Computed values

Q: What does r²SCAN give for Sr₂Au₃ZnIn₄ in No. 115?
A: The mean Bader charge (Sr) is 1.44 e, the mean Bader charge (Au) is -1.19 e, the mean Bader charge (Zn) is -0.16 e and the mean Bader charge (In) is 0.21 e.

Q: What does r²SCAN give for Y₃NiRh in No. 11?
A: The plasma frequency is 2.45 eV, the rms Fermi velocity is 2.77 ×10⁵ m/s, the resistivity times mean free path is 24.0 ×10⁻¹⁶ Ω m², the lowest plasma frequency is 2.14 eV, the highest plasma frequency is 2.85 eV and the resistivity times mean free path along best axis is 18.4 ×10⁻¹⁶ Ω m².

Q: What does r²SCAN give for Ca₄Ag₃Sn in No. 25?
A: The volume is 27.5 Å³/atom.

Q: What does r²SCAN give for K₃TcO₄ in No. 31?
A: The computed least direct gap is 1.30 eV.

Task: estimate the r²SCAN result for Mg3RhGa4 in C2/m.
Answer: plasma frequency 4.77 eV, rms Fermi velocity 7.55 ×10⁵ m/s, resistivity times mean free path 17.5 ×10⁻¹⁶ Ω m², lowest plasma frequency 3.93 eV, highest plasma frequency 5.90 eV and resistivity times mean free path along best axis 12.3 ×10⁻¹⁶ Ω m²

Q: What does r2SCAN+rVV10 give for the 119Sn nuclear gamma resonance (NGR) spectrum of Ba₃Sn₂S₇ in No. 14?
A: The mean isomer shift against CaSnO3 or SnO2 is 1.29 mm/s.

Q: What does r²SCAN give for MnPt₂Cu₅ in No. 55?
A: The states at the Fermi level per eV per atom of its element (Mn 3d) is 0.21, the states at the Fermi level per eV per atom of its element (Pt 5d) is 0.19 and the states at the Fermi level per eV per atom of its element (Cu 3d) is 0.097.

Q: What does r²SCAN give for Ag₂MoI₄O₁₄ in No. 15?
A: The field gradient Vzz (Ag) is 6.77 ×10²¹ V/m², the field gradient's asymmetry (Ag) is 0.50, the field gradient Vzz (Mo) is -6.58 ×10²¹ V/m², the field gradient's asymmetry (Mo) is 0.77, the quadrupole coupling size (Mo) is 3.50 MHz and the highest NQR line (Mo) is 0.961 MHz.

Q: What does r²SCAN give for Rb₂SrPbF₆ in No. 225?
A: The electron density of states mass is 7.4 m_e, the effective density of conduction states at 300 K is 5.1e+20 per cm³, the distance to the next conduction band is 0.82 eV, the hole mass is 1.4 m_e, the hole density of states mass is 3.2 m_e and the effective density of valence states at 300 K is 1.4e+20 per cm³.

Q: What does r2SCAN+rVV10 give for BaLaPt₂Sb₂ in No. 164?
A: The states at the Fermi level per eV per atom of its element (Ba 5d) is 0.11, the states at the Fermi level per eV per atom of its element (La 5d) is 0.24, the states at the Fermi level per eV per atom of its element (La 4f) is 0.048, the states at the Fermi level per eV per atom of its element (Pt 5d) is 0.20, the states at the Fermi level per eV per atom of its element (Sb 5s) is 0.014 and the states at the Fermi level per eV per atom of its element (Sb 5p) is 0.30.

Task: estimate the HSE result for GaTaO4 in Cmmm.
Answer: computed least direct gap 3.63 eV, computed band gap with spin-orbit coupling 3.64 eV and computed least direct gap with spin-orbit coupling 3.64 eV
Experiment gives GaTaO4 (P2/c) a band gap of 4.61 eV (powder, diffuse reflectance).

Task: estimate the r²SCAN result for CaMgPtGa in No. 12.
Answer: bulk modulus 59 GPa

Task: estimate the HSE result for C₁₃H₁₆ClNOS in No. 2.
Answer: computed least direct gap 4.45 eV and computed band gap with spin-orbit coupling 4.45 eV

Task: estimate the r2SCAN+U result for rutile vanadium dioxide in No. 136.
Answer: mean electron effective mass 0.91 m_e

Q: What does r²SCAN give for Hf5Ga3 in P63/mcm?
A: The electrons per atom (filled shells, Hf 5d) is 3.0, the band centre from the Fermi level (filled shells, Hf 5d) is -1.68 eV, the electrons per atom (filled shells, Ga 4s) is 1.1, the band centre from the Fermi level (filled shells, Ga 4s) is -6.61 eV, the electrons per atom (filled shells, Ga 4p) is 2.5 and the band centre from the Fermi level (filled shells, Ga 4p) is -2.19 eV.

Task: estimate the r2SCAN+rVV10 result for K₃HBr₂ in No. 164.
Answer: mean Bader charge (K) 0.82 e, mean Bader charge (H) -0.79 e and mean Bader charge (Br) -0.84 e